First-principles data

Within GGA-PBEsol, MoN2 [P-6m2] is found to have a lowest ω_opt(Γ) (< 0 if imaginary) of 574.6 1/cm, a direction-averaged lattice contribution to the thermal conductivity at 300 K of 156.3 W/(m K), a κL perpendicular to c at 300 K of 146.9 W/(m K) and a Tr(κL)/3 at 300 K with zero isotopic mass variance of 214.2 W/(m K).
Within HSE, Lu7InO12 [Pm] is found to have a theoretical E_gap of 4.00 eV.
KLaPo2 [P63/mmc] was studied in r²SCAN, where its theoretical smallest direct gap equals 2.173 eV.
Within r²SCAN, L12 TiCo3 [Pm-3m] (+0.75% biaxial strain in the (001) plane) (remark: doubtful) is found to have a N(E) within ~0.2 eV of EF of 0.805 states/eV per atom, a mean Fermi velocity ⟨vF⟩ of 2.845 10⁵ m/s, a spin polarization near EF of -92.51 %, a maximum spin magnetic moment on a single atom of 1.377 Bohr magnetons, a strain energy of 0.316 meV atom⁻¹ and a mean in-plane stress σ∥ (positive = tensile) of 0.593 GPa.
zircon-type HfSiO4 (at 20 GPa) was studied in WC, where its mean atomic volume equals 10.0 Å³/atom. When HfSiO4 (I41/amd) at ambient pressure is measured, the volume is 10.73 Å³/atom (diffraction).
Within GGA-PBEsol, LaRu2GeSi [I4mm] (on the lattice of LaCo2GeSi) is found to have a (ρλ)_c of 8.363 10⁻¹⁶ Ω m².
Cu2Ag5 [C2/m] was studied in GGA-PBEsol, where its lowest ω_opt(Γ) (< 0 if imaginary) equals 76.12 1/cm.
Within HSE12s, Ta2NbWCu2 [Cmmm] (on the lattice of Ta2NbWRu2) is found to have a theoretical E_gap of 0.00 eV.
NbTiCN [P2/m] was studied in PET-OMat-S (machine-learned potential), where its K0 equals 271 GPa.
Within DFT-LDA, VAuAl [P63/mmc] (remark: not the ground state; doubtful: it includes the strain energy of another functional's geometry) is found to have a formation energy of -0.19 eV atom⁻¹.
InGdPtGe2 [I-4m2] was studied in HSE, where its theoretical E_gap equals 0.00 eV.
Within MACE-MPA-0 (machine-learned potential), ZnSnP2 [P-4m2] (+2% biaxial strain in the (001) plane) is found to have a mean atomic volume of 23.8 Å³/atom.